First-principles data

Compound  Space group  System  Theory  Local spin moment on V [μB]  measured
Ge3V5  I4/mcm  -  PBE+D3  0.00  -
AsCV2 MAX phase  -  -  SCAN  0.00  -
1T-Se2V  -  -  MS2  1.24  -
corundum-type V2O3  R-3c  -  B3LYP  1.48  ordered moment 1.2 μB (for V)
NaO4V2  C2/c  -  r2SCAN+U  1.17  -
MoPt2-type Pt2V  -  -  vdW-DF-cx  0.00  -
GaS8V4  F-43m  on the r2SCAN structure  PBEsol with its own U and V  1.78  GaS8V4 (R3m): ordered moment 0.3 μB (for V, the larger of two sites' moments, at 1.5 K, by neutron diffraction, on a powder)
BaO11V6  P6_3/mmc  -  AM05  1.09  -